At the r2SCAN with HSE06 band edges level, a K self-interstitial (K_{i}) in KTaP2O6(P2O7) [P212121] (growth conditions most conducive to defect formation) (remark: further charges may be stable) shows a formation energy E_f of the defect with charge +1 for a Fermi level at the top of the valence band of -2.56 eV and a formation energy E_f of the defect with charge 0 for a Fermi level at the top of the valence band of 1.52 eV. According to r2SCAN shifted to the HSE06 gap, NaCu2(SeO4)2(OH)2 [C2/m] has a calculated offset of the absorption onset above the band gap of 0.21 eV and a photovoltaic efficiency limit of a 0.5 μm film from direct optical transitions of 11.5 %. At the r2SCAN level, Pu2Pt2In [P4/mbm] shows a Vzz at the Pt nucleus of 26.9 ×10²¹ V/m² and an asymmetry parameter η of the Pt EFG tensor of 0.40. At the r2SCAN+SOC level, FeAu [P4/mmm] shows a m_orb(Fe) for M ∥ c of 0.056 μB, an orbital magnetic moment of iron with spins along [110] of 0.033 μB and an orbital magnetic moment of gold with spins along [110] of 0.042 μB. At the r2SCAN level, HoNi2Ge2 [I4/mmm] shows a spectral position of the reflectivity minimum of 570 nm and a reflectance at the dip minimum of 36 %. At the r2SCAN+SOC level, Rh3Pt5 [P4/mmm] shows a magnetocrystalline anisotropy constant of 1.30 MJ/m³, a magnetocrystalline energy of 0.32 meV per magnetic atom, a magnetic anisotropy field HK of 15 T, a magnetic hardness parameter κ of 5.99 and a theoretical maximum energy product of 9 kJ/m³. At the r2SCAN with HSE06 band edges level, N on O's site in Y4Hf3O12 [P-1] (site 2i at 0.48 0.12 0.41, in the growth that favours it most) shows a formation energy with the Fermi level at midgap of 1.27 eV. According to r2SCAN, AgBiCu2F8 [I422] has a square root of the per-axis mean-square displacement (MSD) of Ag at 0 K of 0.045 angstrom, a square root of the per-axis mean-square displacement (MSD) of Bi at 0 K of 0.032 angstrom, a square root of the per-axis mean-square displacement (MSD) of Cu at 0 K of 0.045 angstrom and a square root of the per-axis mean-square displacement (MSD) of F at 0 K of 0.070 angstrom. According to r2SCAN+SOC, MnGa2 [P4/mmm] has a magnetocrystalline anisotropy constant of -0.76 MJ/m³ and a magnetocrystalline energy of -0.23 meV per magnetic atom. At the r2SCAN+SOC level, antiperovskite Mn3ZnN shows an orbital magnetic moment of manganese with spins along [1 −1 −1] of 0.010 μB, an orbital magnetic moment of zinc with spins along [1 −1 −1] of -0.003 μB, an orbital magnetic moment of nitrogen with spins along [1 −1 −1] of -0.003 μB, an orbital magnetic moment of manganese with spins along [110] of 0.008 μB, an orbital magnetic moment of zinc with spins along [110] of -0.001 μB and an orbital magnetic moment of nitrogen with spins along [110] of -0.003 μB. According to r2SCAN, the 193Ir Mössbauer spectrum of Sc2Ir [Fd-3m] has a ΔEQ(Ir) of 0.23 mm/s, a Vzz at the Ir nucleus of 1.46 ×10²¹ V/m² and an asymmetry parameter η of the Ir EFG tensor of 0.00. According to r2SCAN+SOC, Fe2Rh5Sn [Pbam] has a μ_orb of Fe (spins ∥ a) of 0.065 μB. At the r2SCAN+SOC level, FePd [Pmma] shows a m_orb(Fe) for M ∥ c of 0.073 μB, a m_orb(Pd) for M ∥ c of 0.035 μB, a μ_orb of Fe (spins ∥ a) of 0.066 μB and a μ_orb of Pd (spins ∥ a) of 0.036 μB. According to r2SCAN+rVV10 with HSE06 band edges, Pbca ZnSb(100) on P4mm PbTiO3(100) (remark: this method missed its lab check) has a conduction-band offset (ZnSb minus PbTiO3) of -1.39 eV. At the r2SCAN+rVV10 level, OsO3F2 [P21/c] shows a Vzz at the Os nucleus of -37.2 ×10²¹ V/m², an asymmetry parameter η of the Os EFG tensor of 0.38, an absolute value of the nuclear quadrupole coupling constant of osmium of 774 MHz and a highest Os NQR frequency of 396 MHz. According to r2SCAN, RbLu(SO4)2 [P2/c] (evaluated at temperature T = 600 K) has a median mean free path of heat-carrying phonons of 3.7 nm and a median phonon lifetime (heat-carrying modes) of 1.9 ps. According to r2SCAN with HSE06 band edges, Ta on the Sr site (Ta_{Sr}) in Sr2CoTaO6 [Fm-3m] (growth conditions most conducive to defect formation) (remark: further charges may be stable) has a formation energy E_f of the defect with charge +2 for a Fermi level at the top of the valence band of 0.77 eV. At the r2SCAN+SOC level, FePt5Cu2 [I4/mmm] shows a magnetocrystalline anisotropy constant of -0.16 MJ/m³ and a magnetocrystalline energy of -0.11 meV per magnetic atom. According to r2SCAN, stannite Cu2HgSnSe4 [I-42m] has an absolute value of the nuclear quadrupole coupling constant of mercury of 11.4 MHz and a highest Hg NQR frequency of 5.72 MHz. According to HSE06+SOC, holes in Mg2InSbN4 [Pmn21] has a highest power factor normalised by the relaxation time at 300 K of 13 ×10¹⁰ W/(m K² s), a highest power factor normalised by the relaxation time at 600 K of 32 ×10¹⁰ W/(m K² s) and a highest power factor normalised by the relaxation time at 900 K of 45 ×10¹⁰ W/(m K² s). At the r2SCAN level, alpha-Li2IrO3 shows a site-resolved spin magnetic moment of Ir of 0.00 μB. When it is measured, the ordered moment is 0.4 μB (for Ir, 5.9 K, neutron powder diffraction). According to r2SCAN+rVV10 with HSE06 band edges, the MoS2 (0001) [R3m]/Bi2Te2Se (0001) [R-3m] heterojunction (remark: this method missed its lab check) has a valence-band offset (MoS2 minus Bi2Te2Se) of -0.30 eV and a conduction-band offset (MoS2 minus Bi2Te2Se) of 0.87 eV. At the r2SCAN level, La3PtGa3 [Imm2] shows a Vzz at the Pt nucleus of 36.1 ×10²¹ V/m² and an asymmetry parameter η of the Pt EFG tensor of 0.15. At the r2SCAN level, MoCrRhIr [Pmmm] shows a spin wave stiffness D of 1820 meV Å² and an exchange constant A of 21 pJ/m.